DFT results

Task: estimate the DFT (r2SCAN) result for orthorhombic TiGdO3.
Answer: net magnetization 1.20 μ_B/atom
Experimentally, TiGdO3 (Pnma) has a saturation moment per atom of 1.216 μB (single crystal, 5 K, vibrating-sample magnetometry at 9 T).

Q: What does r2SCANh give for potassium lithium magnesium phosphide (KLiMg2P2) (space group P4/nmm, tetragonal)?
A: The net magnetization is 0.00 μ_B/atom.